HISS predicts that Pd2NiSn4 in R-3m, No. 166 (+1.5% uniaxial strain along [1-100]) has a V/N of 19.9 Å3/atom.

HSE predicts that FeCo3Pt4Ni6 in Pm, No. 6 (remark: doubtful: the cell isn't fully relaxed) has a V/N of 13.0 Å3/atom.

SOGGA predicts that Ir6CoNi in C2/m, No. 12 (spins parallel) has a V/N of 13.1 Å3/atom.

HSE predicts that LaCoSn6 in P4/mmm, No. 123 (at 1.5 GPa) has a V/N of 25.5 Å3/atom.

Measurements on Mo3Pt (Pm-3n) find a volume of 15.50 Å³/atom (diffraction). GGA-PBEsol predicts that A15 Mo3Pt has a V/N of 15.2 Å3/atom.

EAM (force field) predicts that Fe2Co5Ni in I4/mmm, No. 139 has a V/N of 11.2 Å3/atom.

GGA-PBEsol gives Cu2HgGeSe3Te in Aem2, No. 39 a V/N of 24.0 Å3/atom.

r²SCAN predicts that Cu3AuLi6 in C2, No. 5 has a V/N of 13.7 Å3/atom.

vdW-DF2 predicts that LaScOSe2 in P4/nmm, No. 129 has a V/N of 24.3 Å3/atom.

HSE gives Pb3S2Te in P-3m1, No. 164 (P3m1 order with 17% unlike pairs) a V/N of 29.0 Å3/atom.

Experimentally, AgAlS2 (P3m1) has a volume of 18.14 Å³/atom (diffraction). r²SCAN gives silver thioaluminate in P3m1, No. 156 a V/N of 18.3 Å3/atom.

r²SCAN predicts that Mo2TaNbAs6 in Cm, No. 8 has a V/N of 18.5 Å3/atom.

r2SCAN+D3(BJ) gives TiPt2S2Se4 in P-3m1, No. 164 a V/N of 20.9 Å3/atom.

r²SCAN predicts that TaTiW4 in C2/m, No. 12 (+1.6% uniaxial strain along [010]) has a V/N of 16.4 Å3/atom.

GGA-PBEsol predicts that Ta3NbW2Co2 in Pmm2, No. 25 has a V/N of 15.3 Å3/atom.

GGA-PBEsol predicts that In3GaAs2Sb2 in Fmm2, No. 42 (-0.75% biaxial strain in the (001) plane) has a V/N of 29.4 Å3/atom.

rev-vdW-DF2 gives HfZrPtS3Se3 in Cm, No. 8 a V/N of 22.2 Å3/atom.

r²SCAN predicts that BaSr2Ti3O9 in P4/mmm (+1% biaxial strain in the (100) plane) has a V/N of 12.4 Å3/atom.

GGA-PBEsol predicts that tungsten(VI) sulfide in P2_1/c, No. 14 has a V/N of 24.1 Å3/atom.

GGA-PBEsol gives BaMgZnGa2 in I-4m2, No. 119 a V/N of 23.0 Å3/atom.

Experimentally, Ba2MnO3 (Cc) at ambient pressure has a volume of 17.88 Å³/atom (diffraction). rigid-ion Morse (force field) predicts that Ba2MnO3 in P-3m1, No. 164 (at 4 GPa) has a V/N of 16.2 Å3/atom.

r2SCAN+D3(BJ) predicts that Bi2TeI in R-3m, No. 166 has a V/N of 38.3 Å3/atom.

HSE06+D3 gives Ti3PtS8 in R-3m, No. 166 a V/N of 19.8 Å3/atom.

As measured, KYS2 (R-3m) has a volume of 25.54 Å³/atom (293 K, diffraction). GGA-PBEsol predicts that KYS2 in P6_3/mmc, No. 194 has a V/N of 25.0 Å3/atom.

GGA-PBEsol predicts that BaMg2Hg3O6 in C2/m, No. 12 has a V/N of 15.9 Å3/atom.

SevenNet-0 (machine-learned potential) gives BeCu2PbTe4 in C2, No. 5 a V/N of 28.9 Å3/atom.

GGA-PBEsol gives CrCuAl in I4mm, No. 107 (remark: not the ground state; doubtful) a V/N of 12.3 Å3/atom.

SCAN+rVV10 predicts that Mg4IrPtAl2 in P-6m2, No. 187 has a V/N of 17.2 Å3/atom.

r²SCAN gives TaW3C2N2 in Cm, No. 8 (+0.8% uniaxial strain along [001]) a V/N of 10.5 Å3/atom.

rMS-RPBEl gives Rb2SBr4 in I4/mmm, No. 139 a V/N of 44.9 Å3/atom.

Measurements on C7H5Br2NO2 (P-1) at ambient pressure find a volume of 12.35 Å³/atom (293 K, diffraction). HSE06+D3 predicts that C7H5Br2NO2 in P-1 (at 3 GPa) has a V/N of 10.6 Å3/atom.

BEEF-vdW predicts that TaZnIn2 in P4/mmm, No. 123 has a V/N of 19.6 Å3/atom.